How well do first-principles methods describe UNi2Sn (Fm-3m)?

### Volume
| source | value | notes |
|---|---|---|
| N12 | 16.46 Å³/atom | calculated |
| DFT-LDA | 15.82 Å³/atom | calculated |
| HSE | 16.77 Å³/atom | calculated |
| r²SCAN | 17.05 Å³/atom | calculated |
| GGA-PBEsol | 16.22 Å³/atom | calculated |
| CHGNet 0.3.0 (machine-learned potential) | 16.9 Å³/atom | calculated |
| PET-OMat-S (machine-learned potential) | 16.89 Å³/atom | calculated |
| rSCAN | 16.54 Å³/atom | calculated |
| lab | 17.05 Å³/atom | diffraction |

### Lattice constant a
| source | value | notes |
|---|---|---|
| GGA-PBEsol | 6.378 Å | calculated |
| r²SCAN | 6.422 Å | calculated |
| lab | 6.485 Å | diffraction |